MgZnO2 in P-4m2, +1.2% biaxial strain in the (001) plane by HSE06@PBE => calculated Eg 3.60 eV; vs measured: MgZnO2 (alloy, P63mc): band gap 4.5 eV (film)
NbSeI₂, nanosheet, -1.2% in-plane biaxial strain by DFT (PBEsol) => mean nearest-neighbor separation 2.555 Å, thickness between the outermost atoms 4.508 Å, distance from selenium to the closest atom in its first coordination shell 2.296 Å, longest Se–neighbour distance in the first coordination sphere 2.296 Å
SrNi2As2 in I4/mmm, +1% biaxial strain in the (001) plane by DFT (PBE) => a-axis lattice constant 4.196 Å, unit-cell parameter c 10.38 Å, mass per unit volume 6.446 g/cm^3, mean nearest-neighbor separation 2.570 Å, distance from strontium to the closest atom in its first coordination shell 3.307 Å, longest Sr–neighbour distance in the first coordination sphere 4.196 Å; vs measured: unstrained SrNi2As2 (ThCr2Si2-type collapsed tetragonal, I4/mmm): a = 4.148, c = 10.231 Å (single crystal, 300 K, single-crystal XRD)
ZnMnSrSb₂ in Pnma by DFT (PBE) => formation energy -0.38 eV/atom
Si₂GeO₆ in C222, +2% biaxial strain parallel to (001) by SevenNet-0+D3(BJ) (machine-learned potential) => E_strained − E_unstrained 4.090 meV atom⁻¹, mean biaxial stress (tension positive) 2.221 GPa
NbCsS₃ in Pm3̄m by r2SCAN meta-GGA => calculated Eg 0.00 eV
W2SeTe3 in P3m1, -4.5% uniaxial strain along [1-100] by r²SCAN+rVV10 => calculated minimum vertical band gap 1.143 eV
ZnHg₂Cd₂Te₅ in R3m, -0.75% biaxial strain parallel to (0001) by MACE-MPA-0 (machine-learned potential) => cell volume per atom 35.1 Å3/atom
Ti₂BiKO₆ in P4/mmm, keeping the KBiHf₂O₆ lattice by PBE0 => calculated minimum vertical band gap 3.847 eV; vs measured: unstrained K0.5Bi0.5TiO3 (alloy, P4mm): optical gap 3.01 eV (ceramic, direct, (αhν)^2 plot, UV-visible Tauc plot)
cubic perovskite SnPbO₃ by TPSS => cell volume per atom 13.8 Å3/atom; vs measured: SnPbO3 (Fd-3m): volume 15.39 Å³/atom (diffraction)
Si₂CGe in R3m by DFT (PBE) => a-axis lattice constant 3.428 Å, mass per unit volume 3.806 g/cm^3, mean nearest-neighbor separation 2.047 Å
AlIn₂NAs₂ in P3m1, at p = 4.5 GPa by DFT (PBEsol) => electronic DOS in a window of about ±0.2 eV centered on the Fermi energy 0.195 states/eV per atom
Sc3YBN5 in R3m by PET-MAD-S 1.6 (machine-learned potential) => cell volume per atom 10.8 Å3/atom
SnSrO₃ in Cmcm by MACE-MPA-0 (machine-learned potential) => ΔE relative to Imma 60.89 meV atom⁻¹
Bi₂Mg₂Ba in P3̄m1, under uniaxial strain of -1.2% in the [0001] direction by PET-OMat-S (machine-learned potential) => lowest zone-center optical phonon frequency (negative if imaginary) 48.28 cm-1
Zn₂LiAu in Fm3̄m, keeping the AuScZn₂ lattice by DFT (PBE) => mean nearest-neighbor separation 2.782 Å, average distance from the Li site to its 8 nearest neighbors 2.782 Å